Crystal  Symmetry  System  experimental value  Theory  Remark  Average volume per atom [A^3/atom]
rhombohedral cadmium zirconate  R-3  under 6 GPa  -  PET-OMat-S (machine-learned potential)  -  13.1
V3Rh  Pm-3n  -  volume 13.54 Å³/atom (diffraction)  OFR2  -  13.2
tetragonal intermetallic Nb<sub>2</sub>MoAl  P4<sub>2</sub>/mmc  -  -  GGA-PBEsol  -  16.5
cubic intermetallic Y<sub>4</sub>Ir<sub>7</sub>Pb<sub>6</sub>  Im-3m  -  -  r²SCAN  -  20.5
MnZnF4  P1  -  -  PET-OMat-S (machine-learned potential)  not the ground state  12.8
Ru3Al2Co7  P3m1  -  -  r²SCAN  -  12.0
orthorhombic barium gold oxide BaAuO<sub>2</sub>  Cmmm  -  -  GGA-PBEsol  doubtful: two programs disagree under PBEsol  17.3
K2NiF4-type dicalcium germanate  -  +0.5% [110] uniaxial strain  unstrained Ca2GeO4 (Pnma): volume 14.46 Å³/atom (295 K, diffraction)  HSE  -  11.7
Al3In3P2N3Sb  Pmm2  -  -  PET-OMAD-S (machine-learned potential)  -  18.2
Bi3Se4  R-3m  -1% uniaxial strain along [0001]  unstrained Bi3Se4 (R-3m): volume 29.67 Å³/atom (diffraction)  rev-vdW-DF2  -  29.0
tetragonal Pb<sub>2</sub>ZnGe<sub>2</sub>O<sub>7</sub>  P-42<sub>1</sub>m  under 9 GPa  -  r²SCAN  -  13.8
monoclinic calcium rhodium aluminum oxide Ca<sub>2</sub>RhAlO<sub>6</sub>  C2/m  -  -  SevenNet-0 (machine-learned potential)  -  11.1
monoclinic intermetallic PdAu<sub>5</sub>  C2/m  -  -  EAM (force field)  -  16.6
orthorhombic cadmium mercury sulfide CdHgS<sub>2</sub>  Pna2<sub>1</sub>  -  -  Stillinger-Weber (force field)  -  25.0
orthorhombic rubidium sodium manganese fluoride RbNaMnF<sub>5</sub>  Pmmm  -  -  SevenNet-l3i5 (machine-learned potential)  -  17.9
trigonal potassium magnesium cobalt hydride K<sub>2</sub>MgCoH<sub>6</sub>  P-3m1  under 5 GPa  -  PET-OMAD-S (machine-learned potential)  -  11.6
tetragonal intermetallic Ca<sub>2</sub>In  I4/mmm  -  Ca2In (Pnma): volume 32.53 Å³/atom (diffraction)  MACE-MPA-0 (machine-learned potential)  -  33.1
cubic intermetallic Ba<sub>4</sub>Pt  Pm-3m  (001) biaxial strain, ε = +1.5%  -  HSE  -  53.8
tetragonal CsK<sub>2</sub>AsO<sub>4</sub>  I-42m  -  -  HSE  -  20.6
triclinic H<sub>3</sub>Se<sub>2</sub>  P1  under 4 GPa  -  r2SCAN+D3(BJ)  -  13.4
monoclinic La<sub>4</sub>TiAsTe<sub>2</sub>  P2/m  -  -  GGA-PBEsol  -  31.1
monoclinic potassium sodium neptunium chloride KNaNpCl<sub>6</sub>  Cm  -  -  GGA-PBEsol  -  29.5
β-stannous selenide  -  under 0.5 GPa  SnSe (Fm-3m) at ambient pressure: volume 27.27 Å³/atom (diffraction)  r2SCAN+rVV10  -  26.1
Co4AgNi  P-6m2  -  -  HSEsol  -  12.5